Computed values

HSE06 gives monoclinic Na2CdO2 [C2/c] a calculated Eg of 2.4 eV. PBE predicts that tetragonal EuRu4B4 [P42/nmc] has a calculated Eg of 0.0 eV. HSE06 gives PrI2Br [Cmcm] (remark: 4f levels left out) a calculated Eg of 3.0 eV. r²SCANh gives orthorhombic LiAgMnTe2 [Fdd2] a calculated Eg of 2.5 eV. HSE06 predicts that monoclinic KCl2 [C2/m] has a calculated Eg of 3.8 eV. Experiment gives RuSb2Te (skutterudite, Im-3) a band gap of 1.2 eV. HSE06 predicts that orthorhombic RuSb2Te [Immm] has a calculated Eg of 0.0 eV. PBEsol gives cubic Co4Be3As [Im-3m] a calculated Eg of 0.0 eV. When LiInSe2 (Pna21) is measured, the band gap is 2.83 eV (300 K, UV-vis-NIR transmission). DD-r²SCANH with spin-orbit coupling gives LiInSe2 [R-3m] a calculated Eg of 1.9 eV. r2SCAN predicts that CaTiVO5 [Pmn21] has a calculated Eg of 1.7 eV. r2SCAN gives tetragonal Ba3ScSe4F [I4/mcm] a calculated Eg of 2.6 eV. r²SCAN+rVV10 gives NaBa2Sb [Fm-3m] a calculated Eg of 0.0 eV. r²SCAN+U gives orthorhombic RaLa2CoO5 [Immm] a calculated Eg of 2.5 eV. r²SCAN+U predicts that tetragonal NiTiO2F2 [I41md] has a calculated Eg of 3.1 eV. DD-r²SCANH gives triclinic BePO3F [P1] a calculated Eg of 12.2 eV. HSE06 gives orthorhombic CsYW2O8 [Pccm] a calculated Eg of 6.0 eV. evGW0 gives orthorhombic MgH(BH4) [P212121] a calculated Eg of 9.6 eV.